HfGeSe3 [Pnma] | r2SCAN+rVV10 | atomic volume 26.0 Å3/atom
LuYRh8B8 [P-4m2] | r2SCAN meta-GGA | atomic volume 11.5 Å3/atom
ZrNi2B2 [I4/mmm] | r2SCAN meta-GGA | atomic volume 10.3 Å3/atom
In8As7P [F-43m] | r2SCANh | atomic volume 27.9 Å3/atom
Hf2Zr2O [P4/mmm] | r2SCAN+rVV10 | atomic volume 18.3 Å3/atom
AcGaO3 [Pm-3m] | HSE06 hybrid DFT | atomic volume 12.2 Å3/atom
MoAs2 [C2/m], nonmagnetic calculation | r2SCAN+rVV10 | atomic volume 16.8 Å3/atom; vs measured: MoAs2 (C2): volume 16.77 Å³/atom (diffraction)
BaSr3Ti4O12 [Amm2] | HSE06 hybrid DFT | atomic volume 12.1 Å3/atom
G-phase Hf6Co7Al16 | r2SCAN+rVV10 | atomic volume 14.5 Å3/atom
Cu2MgSnSe4 [I-42m] | HSE06 hybrid DFT | atomic volume 24.3 Å3/atom
HfBeB [P63/mmc] | r2SCAN meta-GGA | atomic volume 11.2 Å3/atom
As2S3 [P-1] | HSE06+D3 | atomic volume 21.1 Å3/atom; vs measured: As2S3 (P21/c): volume 23.38 Å³/atom (diffraction)
orthorhombic-I HfO2 | r2SCAN meta-GGA | atomic volume 11.1 Å3/atom; vs measured: volume 11.04 Å³/atom (diffraction)
Mn6Ni16Si7 [Fm-3m] | r2SCAN meta-GGA | atomic volume 11.6 Å3/atom; vs measured: volume 11.96 Å³/atom (diffraction)
KCaCl3 [Pnma] | r2SCAN+rVV10 | atomic volume 27.9 Å3/atom
DyCr4Al8 [I4/mmm] | r2SCAN meta-GGA | atomic volume 16.2 Å3/atom
KGdZnTe3 [Cmcm] | r2SCAN meta-GGA | atomic volume 34.0 Å3/atom
Mg2InSbO6 [R3] | HSE06 hybrid DFT | atomic volume 11.2 Å3/atom
ScAlTe3 [Cmc21] | rev-vdW-DF2 | atomic volume 31.2 Å3/atom
EuMoO4 [I41/a] | r2SCAN+U | atomic volume 13.7 Å3/atom
Cu7Ag [P4/mmm] | r2SCAN meta-GGA | atomic volume 12.2 Å3/atom
LaMg2Ni [Cmcm] | r2SCAN meta-GGA | atomic volume 22.3 Å3/atom; vs measured: volume 22.75 Å³/atom (diffraction)
YTa7O19 [P-6c2] | r2SCAN meta-GGA | atomic volume 12.3 Å3/atom
Sr8Ca15TiSb16 [Cm] | HSEsol | atomic volume 35.0 Å3/atom
Mg2Zn11 [Pm-3] | r2SCAN+rVV10 | atomic volume 15.0 Å3/atom; vs measured: volume 16.04 Å³/atom (diffraction)
Ca3SnV4(PO4)8 [Cm] | HSE06 hybrid DFT | atomic volume 12.3 Å3/atom
WAl3 [I4/mmm] | r2SCAN meta-GGA | atomic volume 14.9 Å3/atom
Nb2As4O15 [P21] | r2SCAN meta-GGA | atomic volume 15.4 Å3/atom
MgBe2Te3 [Cmc21] | r2SCAN+rVV10 | atomic volume 25.7 Å3/atom
Ca7Cu16MnS16 [P-3m1] | r2SCAN meta-GGA | atomic volume 16.9 Å3/atom
BiGaS3 [Ama2] | r2SCAN+rVV10 | atomic volume 25.6 Å3/atom
TiBe3Cd4Sn8P16 [I-4] | r2SCAN meta-GGA | atomic volume 23.2 Å3/atom